Calculated properties

r2SCAN meta-GGA run on trigonal C2 Ge2 Si3 Ta1 [No. 156] finished: density of states within about 0.2 eV of the Fermi level = 0.248 states/eV per atom
GGA-PBEsol run on zinc-blende BeS [No. 216] (remark: without LO-TO splitting) finished: top optical phonon = 578 cm⁻¹
PET-OMat-S (machine-learned potential) run on trigonal Si2 Sn1 [No. 156] finished: bulk modulus = 61 GPa
PBE+D3(BJ) run on trigonal S1 Se5 Sn3 [No. 156], -3% uniaxial deformation along [0001] finished: mean transverse strain = 0.459 %
MACE-MPA-0 (machine-learned potential) run on Ga1 S1, atomically thin sheet (remark: without LO-TO splitting) finished: top optical phonon = 327 cm⁻¹
r2SCAN meta-GGA run on Ta3Nb2C5 [R-3m], -0.5% biaxial strain in the (0001) plane finished: density of states within about 0.2 eV of the Fermi level = 0.329 states/eV per atom, energy relative to the unstrained cell = 1.211 meV/atom, mean in-plane stress, positive in tension = -3.276 GPa
GGA-PBE run on monoclinic Mg1 Mn1 O1 S1 [No. 8] finished: volume = 15.9 Å³ per atom
EAM (force field) run on orthorhombic Al1 Cu1 [No. 59], +3.6% biaxial strain parallel to (010) (remark: doubtful: it relaxed to a cell whose proportions differ from the given one's by over 8%) finished: energy relative to the unstrained cell = 7.592 meV/atom, mean in-plane stress, positive in tension = 2.007 GPa
PET-MAD-S 1.6+D3(BJ) (machine-learned potential) run on AlScInN3 [Imm2] finished: lowest optical phonon at the zone centre (negative if imaginary) = -119.3 cm⁻¹
PET-MAD-S 1.6 (machine-learned potential) run on triclinic La4 Lu1 O12 Sc3 [No. 2], +2% uniaxial deformation along [001] finished: energy relative to the unstrained cell = 2.863 meV/atom, uniaxial stress, positive in tension = 3.380 GPa
GGA-PBEsol run on ZrO2 [P42/nmc], at 7.5 GPa finished: static permittivity = 35.0 [experimental value: ZrO2 (tetragonal, P42/nmc) at ambient pressure: static permittivity 26 (ceramic, 298 K, at 100 kHz)]
revTPSS run on fcc Ir [Fm-3m] finished: density of states within about 0.2 eV of the Fermi level = 0.913 states/eV per atom, shear modulus (Hill average) = 250.0 GPa, Young's modulus (Hill average) = 618.4 GPa, elastic constant C11 = 654.3 GPa, elastic constant C12 = 260.3 GPa, elastic constant C44 = 293.1 GPa [experimental value: shear modulus 210 GPa (fcc), Young's modulus 517 GPa (polycrystal, annealed), C11 580 GPa (single crystal, 300 K), C12 242 GPa (fcc, 298 K), C44 256 GPa (fcc, 298 K)]
GGA-PBEsol run on HfTiSi2 [Cmmm] finished: density of states within about 0.2 eV of the Fermi level = 0.541 states/eV per atom, mean Fermi velocity = 3.874 10⁵ m/s
revTPSS run on skutterudite RhSb3, -2.4% biaxial strain parallel to (001) finished: volume = 23.9 Å³ per atom [experimental value: unstrained RhSb3 (Im-3): volume 24.59 Å³/atom (diffraction)]
rev-vdW-DF2 run on trigonal ordered MoSe1.2Te0.8 [No. 156] finished: energy of formation = -0.30 eV per atom
GGA-PBE run on LaYLu2O6 [R32] finished: energy of formation = -3.51 eV per atom